Computed values

## SnF4 (I4/mmm)
r2SCAN results
lattice parameter a: 4.077 Å
c lattice constant: 7.867 Å
expt.: a = 4.048, c = 7.93 Å (SnF4 type)

## berthierite (FeS4Sb2) (Pnma, #62)
vdW-DF3-opt2 results
lattice parameter a: 11.170 Å
b lattice parameter: 3.625 Å
c lattice constant: 13.556 Å
expt.: a = 11.385, b = 3.765, c = 14.147 Å (orthorhombic berthierite, Pnma setting, powder XRD, on the paper's own axes)